Simulation summary

Crystal	Space group	Method	Remark	Result	measured
rock-salt LiBr	-	GGA-PBE	-	static dielectric constant κ 17.7	static permittivity 13.25
NiLuC2	Amm2	optB86b-vdW	-	E_form -0.38 eV per atom	-
Ti2Na2As2O	I4/mmm	r2SCAN+D4	in its own antiferromagnetic order	magnetic moment per atom 0.00 μB/atom	-
ThMn12-type Be12Ti	-	BEEF-vdW	-	C33 297 GPa; C44 132 GPa; C66 114 GPa	-
Ta2Rb3AsS11	Cc	r²SCAN	-	V/N 27.1 Å³ per atom	volume 25.67 Å³/atom (100 K, diffraction)
Mn2BaAs2	I4/mmm	vdW-DF-cx	-	longitudinal sound speed 4.02 km s⁻¹; shear-wave speed 2.36 km s⁻¹; Debye temperature θD 280 K	Debye temperature 246 K (tetragonal ThCr2Si2-type, calorimetric, low-temperature heat capacity)
NaVSi2O6	C2/c	r²SCAN	-	a 9.657 Å; unit cell dimension b 8.700 Å; c lattice constant 5.293 Å; angle β between lattice vectors a and c 106.61 degrees	a = 9.634, b = 8.741, c = 5.296 Å (on the paper's own axes)
wurtz-kesterite SnZnLi2Se4	-	r2SCAN+D3	-	calculated minimum direct band gap 2.10 eV	band gap 2.0 eV (monoclinic)
delta′-Al3Li	-	SCAN	-	C33 149 GPa; C44 42.6 GPa; C66 42.6 GPa	-
cubic Sb2O3	-	GGA-PBEsol	-	a 11.062 Å	a = 11.15 Å (alpha, cubic senarmontite, 300 K, powder neutron diffraction)
wurtzite GaN	P63mc	RPBE	the highest polar mode's	TO phonon frequency at Γ 511 cm⁻¹	zone-centre TO phonon 69.4 meV (wurtzite)
beta-pyrochlore Os2RbO6	-	PBE+D3	-	E_form -1.24 eV per atom	-
Li2GeO3	Cmc2_1	HSE06+D3	-	bulk modulus 82 GPa	-
L21 SnZrNi2	-	vdW-DF2	-	E_form -0.36 eV per atom	-
AgPd(IO3)3	P-1	LAK	-	E_form -0.44 eV per atom	-
rock-salt NaI	-	vdW-DF2	-	E_form -1.39 eV per atom	formation enthalpy -287.7 kJ/mol (compiled standard enthalpy)